Computed values

Ni2GaPO6 [Cmcm] | PBE+U | V/N 12 Å³ per atom
Bi4AsO4Br [C2/m], -2% biaxial strain in the (001) plane | SevenNet-l3i5 (machine-learned potential) | V/N 20 Å³ per atom
CsSi [Cmcm] | DFT-PBEsol | V/N 36 Å³ per atom; vs lab value: CsSi (P-43n): volume 38.53 Å³/atom (293 K, diffraction)
Hf2TaNb2C5 [C2/m] | DFT-r2SCAN | V/N 12 Å³ per atom
MoTiS4 [P-3m1], +3% biaxial strain in the (0001) plane | GFN1-xTB (tight binding) (remark: doubtful: it relaxed to a cell whose proportions differ from the given one's by over 8%) | V/N 18 Å³ per atom
sphalerite-type CdSe | DFT-PBEsol | V/N 28 Å³ per atom; vs lab value: CdSe (P63mc): volume 28.05 Å³/atom (diffraction)
LuYAl2O6 [R32], +1% biaxial strain in the (0001) plane | PET-MAD-S 1.6+D3(BJ) (machine-learned potential) | V/N 10 Å³ per atom
ScBi2AlO6 [R3] | SevenNet-0 (machine-learned potential) | V/N 13 Å³ per atom
simple cubic Bi | DFT-r2SCAN | V/N 35 Å³ per atom; vs lab value: Bi (R-3m): volume 35.38 Å³/atom (diffraction)
SnSiO4 [Pmmm], at 20 GPa | PBE+D3(BJ) | V/N 10 Å³ per atom
AgInSTe [I2_12_12_1] | PBE+D3 | V/N 29 Å³ per atom
EuAuCd [Pnma] | PBE+U | V/N 26 Å³ per atom; vs lab value: volume 24.91 Å³/atom (diffraction)
KLaHf2O6 [P4/mmm], at 3 GPa | PW91 | V/N 14 Å³ per atom
Ag2CuSn [Pmm2] | DFT-PBEsol | V/N 17 Å³ per atom
InGa5N6 [Cm], +1% biaxial strain in the (001) plane | SevenNet-0 (machine-learned potential) | V/N 13 Å³ per atom
AlB2-type HfB2 [P6/mmm] | PET-MAD-S 1.6 (machine-learned potential) | V/N 10 Å³ per atom; vs lab value: volume 9.90 Å³/atom (diffraction)
hexagonal diamond Si, -0.5% biaxial strain in the (10-10) plane | DFT-PBE | V/N 20 Å³ per atom; vs lab value: unstrained Si (Fd-3m): volume 20.02 Å³/atom (300 K, diffraction)
GaB3N4 [C2/m] | rev-vdW-DF2 | V/N 10 Å³ per atom
rock-salt SnTe [Fm-3m] | DFT-PBEsol | V/N 31 Å³ per atom; vs lab value: volume 31.11 Å³/atom (diffraction)
Pb2SnTiO6 [R3m], +2% biaxial strain in the (0001) plane | PET-OMAD-S (machine-learned potential) | V/N 13 Å³ per atom
Ti3C2Si [P63/mmc], +1.5% biaxial strain in the (0001) plane | CHGNet 0.3.0 (machine-learned potential) | V/N 12 Å³ per atom; vs lab value: unstrained Ti3C2Si (P63/mmc): volume 11.89 Å³/atom (diffraction)
wurtzite InN [P63mc] | GFN1-xTB (tight binding) | V/N 17 Å³ per atom; vs lab value: volume 15.39 Å³/atom (diffraction)
VMoN2 [P-6m2], +2% biaxial strain in the (0001) plane | DFT-PBE | V/N 10 Å³ per atom
ThHg2 [P6_3/mmc], -1.2% biaxial strain in the (10-10) plane | MACE-MPA-0 (machine-learned potential) | V/N 25 Å³ per atom; vs lab value: unstrained ThHg2 (P63/mmc): volume 24.96 Å³/atom (diffraction)